Calculated properties

wurtzite InN (P63mc), -0.75% biaxial strain in the (10-10) plane / GFN1-xTB (tight binding) (remark: without LO-TO splitting) / maximum zone-center phonon frequency (no LO-TO splitting) 436 cm^-1; vs measured: InN (F-43m): highest zone-centre phonon = 457 cm⁻¹ (film, Raman scattering)
WS2, nanosheet / rSCAN / VBM depth below vacuum 5.96 eV
GeSi3 (R3m), +2.4% uniaxial strain along [0001] / GGA-PBEsol / mean transverse normal strain -0.392 %
21R-SiC (R3m), (0001) biaxial strain, ε = +1.6% / Vashishta (force field) / strain energy 7.132 meV per atom / average in-plane stress (σxx + σyy)/2 (tensile > 0) 6.704 GPa